formula; symmetry; case; method; cell volume per atom [A^3/atom]; expt.
tetragonal Ba3Lu2O6; I4/mmm; -; MS0; 18.0; -
orthorhombic LaTaO4; Pbca; -2.4% biaxial strain in the (001) plane; HSE06; 13.5; unstrained LaTaO4 (Pbca): volume = 13.66 Å³/atom (diffraction)